Compound & Space group & Case & Functional & Remark & Result & measured \\
\hline
half-Heusler ScPdBi(1 0 0) & - & - & r2SCAN & on (100), S next to Pd and Sc, H to Pd, at a higher saddle than the lowest, with the bond at 1.78 Å & H2S dissociation TS energy (r2SCAN) -0.515 eV & - \\
Ca2Rh3Sn5 & Cmc21 & - & r2SCAN & - & net magnetization 0.00 μB/atom & - \\
TaOI2 & C2/m & - & HSE06 & - & calculated electronic band gap 1.67 eV & - \\
MnFe2Co3 & P-3m1 & - & r2SCAN & - & bulk modulus K 206 GPa & - \\
Mg2ZnO3 & Cmc21 & - & r²SCAN+rVV10 & - & net magnetization 0.00 μB/atom & - \\
AgPtSbS2 & Cmc21 & - & r2SCAN & - & bulk modulus K 91 GPa & - \\
L21 Pd2HfAl(1 1 0) & - & - & r2SCAN & - & vacuum work function 4.15 eV & - \\
Sr2IrO4 & Pbam & - & r2SCAN & - & atomic volume 14.1 Å3/atom & Sr2IrO4 (I41/acd): volume = 13.89 Å³/atom (diffraction) \\
chalcopyrite BeGeAs2 & - & - & HSE06 & - & hole Fermi surface complexity factor (HSE06) 1.3; smallest principal hole effective mass (HSE06) 0.34 m₀; HSE06-calculated hole mass mh along the highest-mass direction 0.37 m₀; HSE06 minimum direct VB1–VB2 splitting near the VBM 0.03 eV; assured Nv*K* for holes (HSE06) 1.3; assured m*_DOS,h (HSE06) 0.41 m₀ & - \\
La2Al3Si(1 1 1) & Pmm2 & - & r2SCAN & - & surface formation energy 1.06 J m-2 & - \\
Gd3Hg5(1 1 1) & Cmcm & - & RPBE & - & DFT-RPBE adsorption energy Ead of molecularly adsorbed NH3 -0.76 eV & - \\
Ca3MgO4(2 0 1) & Cmmm & - & r2SCAN & - & surface formation energy 0.75 J m-2 & - \\
Co6Al19 & C2/m & interstitial bromine atom & r2SCAN & - & net spin moment change of the simulation cell after inserting one bromine atom 0.00 μ_B & - \\
orthorhombic HoRhO3 & - & - & an optimally tuned hybrid (PBE-based) & 4f levels left out & calculated difference between the minimum direct gap and the fundamental gap with the optimally tuned hybrid functional 0.00 eV; tuned fraction of short-range exact exchange 12.3 %; spread of the Wannier function used for tuning 1.27 Å² & - \\
ThW2Si2C(1 0 3) & P4/mmm & - & r2SCAN & - & vacuum work function 3.78 eV & - \\
Ga7AsSe20(2 0 -1) & Cm & - & r²SCAN+rVV10 & - & surface formation energy 0.17 J m-2 & - \\
AgGeSiP3(0 0 1) & Cm & - & the study of adsorption in HSE06 (starting from r²SCAN's structures) & - & ΔE_ads(CO) at the HSE06 level -0.30 eV & - \\
columbite-type NiNb2O6 & - & - & r²SCAN+U & the magnetic order is undecided & largest atomic magnetic moment 1.70 μ_B; magnetization 0.23 T; magnetic energy difference ΔE = E_other − EFM (lowest-energy other order) 0.0 meV per magnetic atom & - \\
HfAl2Ge & I-4m2 & - & r²SCAN+rVV10 & - & bulk modulus K 115 GPa & - \\
Cd2ZnSe3 & Cc & - & derived from HSE06, and from the study of doping limits (r²SCAN+rVV10, against HSE06's band edges) & - & energy difference between the n-type and p-type doping limits 2.63 eV & - \\
double perovskite La2ZnTiO6 & - & neutral oxygen monovacancy, O-rich chemical potentials & r2SCAN & - & ΔEf 5.74 eV & - \\
Pr3NiSn2 & Pnma & - & r2SCAN & - & formation energy from the elements -0.73 eV per atom & - \\
Ti2CdC & P63/mmc & - & PBEsol & - & net magnetization 0.00 μB/atom & - \\
MnIr5 & C2/m & - & r2SCAN & - & G 192 GPa; Young's modulus (Y) 479 GPa & - \\